First-principles data

According to MACE-MPA-0 (machine-learned potential), tetragonal chromium zirconium hafnium nitride (CrZrHfN3) (No. 107) has a GH of 101.2 GPa, an aggregate Young's modulus Y (VRH) of 266.2 GPa, a c11 of 386.6 GPa, a c12 of 177.0 GPa, a c13 of 148.3 GPa and a c33 of 448.4 GPa. At the vdW-DF-cx level, antifluorite potassium selenide shows a V/N of 37.7 A^3/atom. In the lab, it shows a volume of 37.69 Å³/atom (diffraction). According to DFT-PBEsol, HfSiO4 (I41md) has a formation enthalpy of -3.07 eV per atom. Measurements on HfSiO4 (hafnon (zircon structure), I41/amd) find a formation enthalpy of -2050.6 kJ/mol (298 K, drop solution calorimetry). According to DFT-PBEsol, monoclinic lanthanum yttrium titanium oxide (LaYTi2O6) (No. 6) (remark: doubtful: it includes the strain energy of another functional's geometry) has a formation enthalpy of -3.28 eV per atom. According to PET-OMat-S (machine-learned potential), fluorite-type cobalt disilicide (No. 225) has a V/N of 12.8 A^3/atom. Experimentally, CoSi2 (Fm-3m) has a volume of 12.87 Å³/atom (diffraction). According to PBE+D3(BJ), InBPSb (R3m) has a B0 of 75 GPa. According to mBJ, wurtz-stannite Li2CdSnS4 (+3% biaxial strain in the (010) plane, other dimensions held) has a calculated Eg of 2.96 eV. In the lab, unstrained Li2CdSnS4 (orthorhombic, Pmn21) shows a band gap of 3.26 eV. According to DFT-r2SCAN, a sheet of tungsten diselenide has a calculated Eg of 1.65 eV. According to DFT-r2SCAN, beta-Mn2V2O7 (C2/m) (+3% uniaxial strain along [100]) (remark: doubtful) has a total energy per atom referenced to zero strain of 2.196 meV/atom. At the DFT (LDA) level, tetragonal MgCd4Se2Te3 (No. 119) (-0.75% uniaxial strain along [110]) shows a V/N of 30.6 A^3/atom. According to PBE+D3, c-boron nitride has a static k value of 6.9. As measured, BN (F-43m) has a static permittivity of 7.1 (zincblende). At the GW (G0W0 from PBE) level, monoclinic NaOH (P21/m) (+2.25% biaxial strain in the (010) plane) shows a calculated direct gap Eg,dir of 5.714 eV. At the DFT-PBEsol level, trigonal Cd2AsBr (No. 156) (-0.5% biaxial strain in the (0001) plane) shows a cell parameter a of 4.421 angstrom, a unit cell dimension c of 7.163 angstrom, a ρ_calc of 5.200 g/cm^3, an average nearest-neighbour interatomic distance of 2.624 angstrom, a minimum first-shell distance around Cd of 2.537 angstrom and a maximum first-shell bond length around cadmium of 2.560 angstrom. At the DFT-PBEsol level, CrMoO6 (P4/mmm) shows a formation enthalpy of -1.60 eV per atom. According to DFT-PBE, rhombohedral Si5C3Ge2 (No. 160) (+3% biaxial strain in the (0001) plane, other dimensions held) has an average nearest-neighbour interatomic distance of 2.025 angstrom, a minimum first-shell distance around C of 1.918 angstrom and a maximum first-shell bond length around carbon of 2.038 angstrom. According to DFT-PBE, orthorhombic gadolinium cerium oxide (Gd3CeO4) (No. 38) (at 10 GPa) has a DOS at EF of 0.795 states/eV per atom, a near-EF spin polarization of -19.86 % and a largest local magnetic moment (spin contribution) of 6.808 μB. According to SevenNet-0 (machine-learned potential), rhombohedral beryllium magnesium mercury telluride (BeMg3Hg3Te7) (No. 160) has a c44 of 9.70 GPa. At the DFT-r2SCAN level, cubic sodium strontium indium phosphide (NaSrIn3P4) (No. 215) shows a V/N of 27.7 A^3/atom. According to DFT-HSE06, hexagonal V2STe2 (No. 187) (spins ferromagnetic) has a largest local magnetic moment (spin contribution) of 1.340 μB. At the DFT-PBEsol level, L12 NbZn3 shows a V/N of 14.6 A^3/atom. In experiments on NbZn3 (Pm-3m), the volume is 15.22 Å³/atom (diffraction). According to DFT-PBEsol, theta-alumina (-3% biaxial strain in the (001) plane) has a maximum first-shell bond length around oxygen of 1.947 angstrom and an out-of-plane strain normal to (001) of 2.042 %. At the DFT (LDA) level, a sheet of Hf3S5Se shows a me* of 0.38 mₑ. At the DFT-PBE level, trigonal gallium aluminum arsenide (GaAlAs2) (No. 156) shows a hole effective mass (harmonic mean over directions) of 0.141 mₑ. According to DFT (LDA), 1T-hafnium disulfide (+3% biaxial strain in the (0001) plane) has a relative permittivity εr (electronic contribution, averaged over directions) of 8.920 and a directionally averaged long-wavelength refractive index of 2.987. As measured, unstrained HfS2 (CdI2 type, P-3m1) has an electronic permittivity of 5.3 (in the basal plane, 298 K, infrared reflectance). As measured, unstrained HfS2 (P-3m1) has a refractive index of 2.49. According to optB88-vdW, rhombohedral cadmium (No. 166) has a c13 of 48.96 GPa, a c33 of 85.42 GPa, a c44 of 17.28 GPa, an isotropic Poisson ratio (VRH) of 0.413, an aggregate compressional wave velocity VP of 2.678 km s⁻¹ and a vt (polycrystal) of 1.030 km s⁻¹. Experiment gives Cd (P63/mmc) a Poisson's ratio of 0.295 (polycrystal), a longitudinal speed of sound of 2.78 km/s (plate (bulk) velocity) and a transverse speed of sound of 1.5 km/s (polycrystal, 293 K). At the RPBE level, tetragonal barium zirconium lead oxide (Ba2ZrPbO6) (No. 123) (remark: doubtful) shows a hole effective mass (harmonic mean over directions) of 1.543 mₑ. According to DFT-PBE, monoclinic Li2CdSiO4 (No. 12) (+2.4% biaxial strain in the (001) plane) has a V/N of 10.4 A^3/atom. In experiments on unstrained Li2CdSiO4 (Pnma), the volume is 11.11 Å³/atom (diffraction). According to MACE-MPA-0 (machine-learned potential), Li8TiO6 (P63cm) has a V/N of 9.9 A^3/atom. According to rev-vdW-DF2, ReO3-type tungsten trioxide (-2% uniaxial strain along [001]) has a V/N of 13.5 A^3/atom. When unstrained WO3 (P21/c) is measured, the volume is 13.24 Å³/atom (diffraction). According to DFT-PBEsol, orthorhombic zinc monoantimonide (No. 61) (on the lattice of CdSb) has an average nearest-neighbour interatomic distance of 2.785 angstrom and a mean distance d_avg of the 5 nearest atoms from the Zn site of 2.857 angstrom. According to SCAN, monoclinic lead tin selenide (Pb3Sn2Se5) (No. 12) has a formation enthalpy of -0.51 eV per atom. At the MACE-MPA-0 (machine-learned potential) level, tetragonal Fe2Pt2Co3 intermetallic (No. 139) (-1.5% biaxial strain in the (100) plane) shows a V/N of 12.6 A^3/atom.